Calculated properties

Crystal  Symmetry  System  observed  Method  Remark  Result
Ag2GaVTe4  I-4, tetragonal  neutral Vac_V, simulation box of 32 atoms  -  LDA  -  average displacement of first-nearest-neighbor atoms away from the defect site -0.286 Å; maximum host-atom displacement 0.289 Å
ordered Cd0.75Hg0.25Te  R3m, rhombohedral  As_Te (site 1 of 4), 1/16 substitution  -  PBE  doubtful  total spin moment m_s of the cell 0.130 μB; largest on-site spin moment 0.014 μB
TaSi3C2Ge2  Pm, monoclinic  -  -  r2SCAN  -  DOS within ~0.4 eV of E_F 0.191 states/eV per atom
ordered AlSb0.75As0.25  P-43m, cubic  -  -  PBE  -  volume 28.3 A^3/atom
TiCoBi  F-43m, cubic  -  -  PBEsol  -  computed direct band gap 1.626 eV
NbNO  I41md  (110) surface, 9.7 Å film  -  PBEsol  doubtful: it includes the strain energy of another functional's geometry  γ_surf 1.47 J m⁻²
TaAg  P4/nmm, tetragonal  (001) surface plane, thickness t = 12.1 Å  -  PBEsol  -  γ_surf 4.12 J m⁻²
MoMn  Cmmm, orthorhombic  (010) surface plane, thickness t = 12.7 Å  -  PBEsol  -  magnetic moment 0.68 μB/atom
damiaoite (PtIn2)  -  -  -  PET-OMAD-S (machine-learned potential)  -  formation energy per atom -0.47 eV atom⁻¹
GeSb4Te4  P-3m1, trigonal  Sn_Sb (6-fold site), 1/16 substitution  -  PBE  -  cell parameter a 4.316 Å; cell length c 17.64 Å; mean dopant-site bond length (CN = 6) 3.151 Å; ΔV_atom/V_atom -0.336 %
wurtzite GaAs  P6_3mc, hexagonal  (11-20) surface plane, thickness t = 8.1 Å  GaAs (F-43m): ionisation energy = 5.47 eV (vacuum-cleaved surface)  r2SCAN  -  VBM depth below vacuum 5.45 eV
Ti2CN  Cmmm, orthorhombic  -  -  WC  -  DOS within ~0.4 eV of E_F 0.309 states/eV per atom
ordered Sn0.75Ge0.25Se2  P-3m1, trigonal  2D form, 1-layer  -  HSEsol  -  computed VBM–CBM gap 1.01 eV
ordered Mg0.5Zn0.5Br2  C2/m, monoclinic  2D form, 3-layer-thick film  -  HSE06@PBE  -  computed direct band gap 4.706 eV
beta-TaNO  -  -  volume = 10.66 Å³/atom (diffraction)  MACE-MPA-0 (machine-learned potential)  -  volume 10.9 A^3/atom
Co2NiSi6  P-3m1  -  -  r²SCAN+rVV10  -  DOS within ~0.4 eV of E_F 0.236 states/eV per atom